Computed values

Ba2FeVO6 [Pmm2], -3% biaxial strain in the (100) plane; PET-OMat-S (machine-learned potential); average volume per atom: 12.9 Å3/atom
PbSrHfSnO₆ [Pmmm], at 3 GPa; SCAN (remark: doubtful); m_h* (harmonic average over directions): 1.527 m_e
BiTiO3 [Pm-3m]; revPBE; DOS near E_F (about ±0.2 eV): 0.463 states/eV per atom
Ta₂Nb₃C₂N₃ [Amm2], biaxially strained by +1% in the (001) plane; LDA; average volume per atom: 10.9 Å3/atom
ordered In₀.₅Al₀.₅P₀.₅Sb₀.₅ [P-4m2]; PBEsol+D3(BJ) (remark: doubtful: the gap is so narrow that the bands may be inverted); m_h* (harmonic average over directions): 0.116 m_e
BaNiGeO₄ [P2₁2₁2₁]; r2SCAN; net spin moment: 0.00 μB per atom
Al4P3As [Amm2], +1.2% uniaxial strain along [010]; PBEsol (remark: doubtful); CBM effective mass: 0.30 m_e
HgMg₂Se₃ [P-3m1], in the unit cell of PbMg₂Se₃; PET-OMat-S (machine-learned potential) (remark: without LO-TO splitting); highest-frequency Γ mode without LO–TO splitting: 265 1/cm
carbon [Fd-3m], biaxially strained by -0.75% in the (111) plane; PBE; lowest q = 0 optical phonon frequency ν_opt (minus sign if imaginary): 1295 1/cm; relative permittivity ε_r (electronic contribution, averaged over directions): 5.836; direction-averaged n(0): 2.416; extraordinary minus ordinary refractive index: 0.021 [expt.: unstrained C (Fd-3m): electronic permittivity = 5.7; unstrained C (diamond, Fd-3m): refractive index = 2.42 (at 514.5 nm); unstrained C (graphite, P63/mmc): size of the birefringence = 0.5 (single crystal)]
hcp magnesium, at 2 GPa; MACE-MPA-0 (machine-learned potential) (remark: without LO-TO splitting); highest-frequency Γ mode without LO–TO splitting: 243 1/cm [expt.: Mg (hcp, P63/mmc) at ambient pressure: highest zone-centre phonon = 7.23 THz (290 K, Γ3+ mode, from force-constant fit to measured phonon data)]
PbCaRu2O6 [I-42m]; r2SCAN; ρ: 7.575 g cm⁻³; average nearest-neighbor distance: 2.090 Å; lattice parameter a: 5.470 Å; c-axis lattice parameter: 7.993 Å; average Pb-site bond length (8 nearest neighbors): 2.645 Å
Sr₂ZrNbO₆ [P4/mmm]; PBEsol; DOS near E_F (about ±0.2 eV): 0.215 states/eV per atom
ordered PbS₀.₂₅Se₀.₅Te₀.₂₅ [C2/m]; PBEsol; lattice parameter a: 14.39 Å; cell length b: 4.333 Å; c-axis lattice parameter: 7.481 Å; ρ: 8.287 g cm⁻³; average nearest-neighbor distance: 3.026 Å; conventional unit cell angle β: 99.84 deg
MoN [P63/mmc], -2.4% biaxial strain in the (0001) plane, other dimensions held; PET-OMAD-S (machine-learned potential) (remark: without LO-TO splitting); highest-frequency Γ mode without LO–TO splitting: 671 1/cm
WHf₃O₈ [C2/m]; MACE-MPA-0 (machine-learned potential); lowest q = 0 optical phonon frequency ν_opt (minus sign if imaginary): 79.75 1/cm
Ba₂GaTaN₄ [P4mm]; PBEsol; average volume per atom: 16.3 Å3/atom
indium phosphide [P6₃mc], in the unit cell of InAs; PBEsol; G_VRH: 30.43 GPa; E_VRH: 72.61 GPa; elastic tensor component C11: 84.00 GPa; elastic tensor component C12: 21.89 GPa; elastic tensor component C13: 12.37 GPa; elastic tensor component C33: 93.50 GPa [expt.: unstrained InP (F-43m): shear modulus = 33 GPa, Young's modulus = 89 GPa]
ordered TlGeCl₁.₅Br₁.₅ [P-4m2]; PBEsol; lattice parameter a: 5.258 Å; c-axis lattice parameter: 10.52 Å; ρ: 5.137 g cm⁻³; average nearest-neighbor distance: 2.820 Å; minimum first-shell distance around Cl: 2.535 Å; maximum first-shell bond length around chlorine: 2.629 Å
VW₂Ge₃Si₃ [Cm]; PET-MAD-S 1.6 (machine-learned potential); G_VRH: 150.5 GPa; E_VRH: 352.7 GPa
K4Na4SiGe3As8 [C2], -1.2% biaxial strain in the (001) plane; PBEsol+D3; m_h* (harmonic average over directions): 1.320 m_e
Fe₃Co₃Ni₄ [P4mm], uniaxially strained by +2% along [001]; SevenNet-0 (machine-learned potential); strain energy: 1.791 meV per atom; σ (uniaxial, tension positive): 2.766 GPa
Ba₂SnTiO₆ [Amm2]; PBEsol; maximum first-shell bond length around barium: 2.988 Å
CoPt2Ni [Cmmm]; PET-OMat-S (machine-learned potential); lowest q = 0 optical phonon frequency ν_opt (minus sign if imaginary): 42.69 1/cm
PtNiSi₂ [Pmc2₁], in the unit cell of PtPdSi₂; PBE; DOS near E_F (about ±0.2 eV): 0.313 states/eV per atom